Compound  Symmetry  Case  Functional  Remark  Result  measured
Cr3 S5 Tl1(403̄)  No. 12  -  r²SCAN  may be polar  surface energy 0.61 J/m2  -
Co1 O4 Te1  No. 14  -  r²SCAN  -  density 6.26 g/cm³; energy above competing phases 12 meV/atom; cohesive energy 4.19 eV/atom  -
ilmenite CoTiO₃  -  -  r2SCAN+DMFT at 600 K, paramagnetic  -  largest instantaneous local moment along one axis by DMFT 2.87 μB; paramagnet's largest lasting local moment along one axis by DMFT 2.84 μB  -
chalcopyrite MgSiP₂  -  -  diffusion Monte Carlo on cohesion (with LDA's fixed nodes)  -  cohesive energy by diffusion Monte Carlo 3.76 eV per atom  -
Fe38 O39  No. 2  -  r2SCAN+U  -  net magnetic moment 0.00 μB/atom  -
C1 Ni1 Ti3  No. 63  temperature: 300  Boltzmann equation in PET-MAD, on a structure that the potential relaxed and DFT didn't  -  mean width of the phonons, as a share of their frequency, at 300 K by the Boltzmann equation in a learned potential 0.63 %; share of the lattice thermal conductivity that is tunnelling between modes at 300 K by the Boltzmann equation in a learned potential 1.15 %; share of the heat-carrying phonons' scattering that is by four-phonon collisions at 300 K by the Boltzmann equation in a learned potential 4.1 %; free path beyond which half of the heat is carried at 300 K by the Boltzmann equation in a learned potential 32.4 nm  -
CrVO4-type InPO₄  No. 63  -  r²SCAN  -  formation energy -2.25 eV/atom  -
Ce1 O4 Sr2  No. 55  gap: HSE06, wavelength: 589, thickness: 500  r2SCAN+U with independent particles and HSE06's gap  -  spread of the onset of absorption between polarisations 0.14 eV; absorption coefficient at 589 nm 0.00 per μm; limiting solar efficiency of a film 500 nm thick 0.0 %; electronic permittivity by independent particles 3.73; Abbe number 29.5  -
Cu1 F1 Na1 O4 S1  No. 15  -  r2SCAN+U  -  volume 11.6 Å³/atom  -
Al2 Fe3 Ga1  No. 47  -  r²SCAN  -  largest atomic moment 2.30 μB; magnetisation 0.00 T; size of the spin polarisation at Fermi level 0.00 %  -
LaPd2In  P63/mmc  -  r2SCAN+rVV10  -  density 8.91 g/cm³; energy above competing phases -2 meV/atom; cohesive energy 4.78 eV/atom; states at Fermi level 0.49 per eV per atom  -
Cu1 Mn1 O6 Te1  No. 7  -  r2SCAN+U  not an altermagnet  spin polarisation of a current along its best direction 0.00 %; largest altermagnetic splitting 0.00 eV; mean altermagnetic splitting 0.000 eV  -
GaSiO3  P-31m  -  r²SCAN  -  density 4.24 g/cm³; energy above competing phases 59 meV/atom; cohesive energy 5.67 eV/atom  -
ScSbTe3  R3m  (0001) surface  r²SCAN  may be polar  surface energy 0.12 J/m2  -
Ag3 As1 S4(001)  No. 121  -  r²SCAN  -  surface energy 0.26 J/m2  -
Mg9Si5  P63/m  (11-23) surface  r²SCAN  -  work function 3.95 eV  -
Mo1 O4 Zr1  No. 141  -  derived from the RPA on the spins' coupling (on r2SCAN+U's orbitals)  too small to rank the orders  lead of the best antiparallel order over parallel spins by the RPA 1.3 meV per magnetic atom  -
S4 Sn3  No. 12  -  r2SCAN+rVV10  -  shear modulus 21 GPa; Young's modulus 54 GPa  -
Cl6 Cs2 Si1  No. 225  -  HSE  -  theoretical band gap 4.61 eV  -
Ge1 Mg2 N4 Si1  No. 7  -  r2SCAN+rVV10  -  formation energy -1.10 eV/atom  -
Ge1 Se1  No. 63  -  r2SCAN+rVV10  -  volume 26.3 Å³/atom  Ge1 Se1 (Pnma): volume = 22.57 Å³/atom (diffraction)
monoclinic In₂Ge₂O₇  -  -  G0W0@r2SCAN, before the exciton  -  theoretical band gap by G0W0, before the exciton 4.53 eV  -
Ba1 Ge1 Se3  No. 64  -  HSE  -  theoretical least direct gap 1.88 eV; theoretical band gap with spin-orbit coupling 1.66 eV  -
In1 Sc1 Te2  No. 166  -  r2SCAN+rVV10  -  density 5.72 g/cm³; energy above competing phases 21 meV/atom; cohesive energy 3.96 eV/atom; states at Fermi level 0.13 per eV per atom  -